Calculated properties

PET-OMAD-S (machine-learned potential) run on GaAl2Sb3 in Cc finished: volume per atom = 28.9 Å³/atom
PET-OMat-S (machine-learned potential) run on layered perovskite KLaTiO4, at p = 2.5 GPa finished: volume per atom = 14.2 Å³/atom; vs experimental value: KLaTiO4 (P4/nmm) at ambient pressure: volume 14.20 Å³/atom (298 K, diffraction)
PBEsol run on TiMoN2 in Pmm2, (100) plane strained biaxially by -1% finished: volume per atom = 9.5 Å³/atom
PBEsol run on PdNi6In5 in Imm2, +2% biaxial strain in the (001) plane finished: volume per atom = 16.7 Å³/atom
PBEsol run on ordered Sc0.8Al0.2N in R-3m finished: volume per atom = 10.6 Å³/atom
PET-OMAD-S (machine-learned potential) run on BaAg2ZrTe4 in Cmm2, +0.5% uniaxial strain parallel to [010] finished: volume per atom = 33.1 Å³/atom
LDA run on Mg4TeSe3 in R3m, -2% biaxial strain in the (0001) plane finished: volume per atom = 26.9 Å³/atom
vdW-DF-cx run on Fe4SeTe3 in P4mm finished: volume per atom = 20.2 Å³/atom
Stillinger-Weber (force field) run on ordered Hg0.5Zn0.5S in P3m1, (10-10) plane strained biaxially by +1% finished: volume per atom = 22.5 Å³/atom
revPBE run on ZrTi3Si2Ge2 in Pm finished: volume per atom = 16.7 Å³/atom
PBEsol run on CuTiO2 in R-3m finished: volume per atom = 11.0 Å³/atom
PBEsol run on InN in F-43m finished: volume per atom = 15.4 Å³/atom; vs experimental value: InN (P63mc): volume 15.39 Å³/atom (diffraction)
LAK run on MoSiC2 in P-4m2 finished: volume per atom = 12.0 Å³/atom
PBE+D3(BJ) run on 1T-IrTe2 finished: volume per atom = 23.7 Å³/atom; vs experimental value: IrTe2 (C2): volume 23.77 Å³/atom (100 K, diffraction)
GFN1-xTB (tight binding) run on ordered Ge0.1Si0.9 in I-4m2 finished: volume per atom = 22.2 Å³/atom
SCAN run on BaTiS3 in R3m finished: volume per atom = 22.7 Å³/atom; vs experimental value: BaTiS3 (P63/mmc): volume 22.92 Å³/atom (diffraction)
LDA run on rutile TiO2 in P42/mnm, +0.5% biaxial strain in the (001) plane finished: volume per atom = 10.2 Å³/atom; vs experimental value: unstrained TiO2 (P42/mnm): volume 10.41 Å³/atom (diffraction)
PBEsol run on NaNbO3 in R3m finished: volume per atom = 12.3 Å³/atom; vs experimental value: NaNbO3 (Pbcm): volume 11.88 Å³/atom (diffraction)
PBEsol run on Mg2Zn2SeTe3 in Pm, (001) plane strained biaxially by +3% finished: volume per atom = 30.1 Å³/atom
PBE+U run on LiNiFeF6 in P321 finished: volume per atom = 11.2 Å³/atom
PBEsol run on TiTa2Si6 in C222 finished: volume per atom = 14.1 Å³/atom
SevenNet-0 (machine-learned potential) run on KFeF3 in P4/mmm, at p = 1.5 GPa finished: volume per atom = 14.2 Å³/atom; vs experimental value: KFeF3 (Pm-3m) at ambient pressure: volume 13.98 Å³/atom (diffraction)
RPBE run on face-centered cubic Co finished: volume per atom = 11.3 Å³/atom; vs experimental value: volume 11.13 Å³/atom (diffraction)
PBE+D3(BJ) run on W4Se7Te in Pm, -0.8% biaxial strain in the (001) plane finished: volume per atom = 20.2 Å³/atom
PBE run on MgIrP2 in R3m finished: volume per atom = 21.0 Å³/atom
PBE run on GeSc2Se4 in I-4m2 finished: volume per atom = 23.8 Å³/atom
LDA run on Al2TeSe in P63mc finished: volume per atom = 27.1 Å³/atom
PBEsol run on ordered Al0.75In0.25N in I4/mmm, +1.2% uniaxial strain parallel to [001] finished: volume per atom = 9.6 Å³/atom
SevenNet-l3i5 (machine-learned potential) run on RuCuAl4 in Cmmm finished: volume per atom = 14.2 Å³/atom
MACE-MPA-0 (machine-learned potential) run on Co3NiSi8 in Cmmm finished: volume per atom = 13.0 Å³/atom
PBE+D3(BJ) run on Sn2S2SeTe in P3m1, P3m1 order with 30% unlike pairs finished: volume per atom = 25.1 Å³/atom
r2SCAN run on Hf2Zr3VN6 in C2, -3% uniaxial strain along [010] finished: volume per atom = 11.3 Å³/atom